Q: What does r²SCAN give for ScInN₂ in #115 (ε_[001] = +2.4%, uniaxial)?
A: The calculated energy gap is 1.59 eV.

In the lab, KInSe2 (C2/c) shows an optical gap of 2.71 eV (at an unstated temperature, from a Tauc plot of absorption, on a film).
Q: What does LDA give for KInSe₂ in #140?
A: The calculated energy gap is 1.66 eV.

Task: estimate the HSE06 result for RbScS₂ in #166.
Answer: calculated energy gap 2.75 eV

When MgO (Fm-3m) is measured, the band gap is 7.8 eV (rock-salt, approximate).
Task: estimate the LDA result for B1 magnesium oxide.
Answer: calculated energy gap 5.03 eV

In the lab, KLaS2 (R-3m) shows a band gap of 3.82 eV (doped, band edge in photoluminescence excitation).
Q: What does GW (G₀W₀@PBEsol) give for KLaS2 in R-3m?
A: The calculated energy gap is 4.02 eV.

As measured, unstrained CaS (Fm-3m) has a band gap of 4.41 eV.
Q: What does LDA give for rock salt calcium sulfide ((111) biaxial strain, ε = -0.8%)?
A: The calculated energy gap is 1.92 eV.

Q: What does PBE+U give for LaCuSe2 in R-3m?
A: The calculated energy gap is 2.25 eV.

Task: estimate the HSE06@PBE result for Na₄ClF₃ in #221.
Answer: calculated energy gap 7.57 eV

In the lab, unstrained BeSe (adamantine, F-43m) shows a band gap of 4.3 eV (300 K).
Q: What does HSE06@PBE give for zinc-blende BeSe in F-43m (-0.75% uniaxial strain along [111])?
A: The calculated energy gap is 3.38 eV.

In experiments on LiBaF3 (Pm-3m), the optical gap is 10.08 eV (single crystal, VUV absorption edge).
Task: estimate the GW (G₀W₀@PBE) result for lithium barium fluoride (LiBaF₃) in #221.
Answer: calculated energy gap 9.88 eV

Measurements on Li2O (Fm-3m) at ambient pressure find a band gap of 8.0 eV.
Task: estimate the LDA result for alpha-lithium oxide (P = 4 GPa).
Answer: calculated energy gap 5.05 eV

As measured, BeO (P63mc) has a band gap of 10.6 eV.
Q: What does HSE06@PBE give for wurtzite beryllium oxide in #186?
A: The calculated energy gap is 9.51 eV.